Calculated properties

Calculations on BiMn2O5 (Pbam) with r2SCAN0 (remark: in its own antiferromagnetic order) yield a net spin moment of 0.00 μ_B/atom.

When Rh2S3 (Pbcn) is measured, the band gap is 0.8 eV (300 K, thermal activation). With r2SCAN0, we obtain for Rh2S3 (Pbcn) (on the r2SCAN structure) a theoretical smallest direct band-gap energy E_g,dir of 1.92 eV.